How well do first-principles methods describe C14H14N2O4 (P-1)?

Volume. In the lab it is 9.09 Å³/atom (120 K, diffraction). Calculations give 8.64 Å³/atom with r2SCAN+rVV10.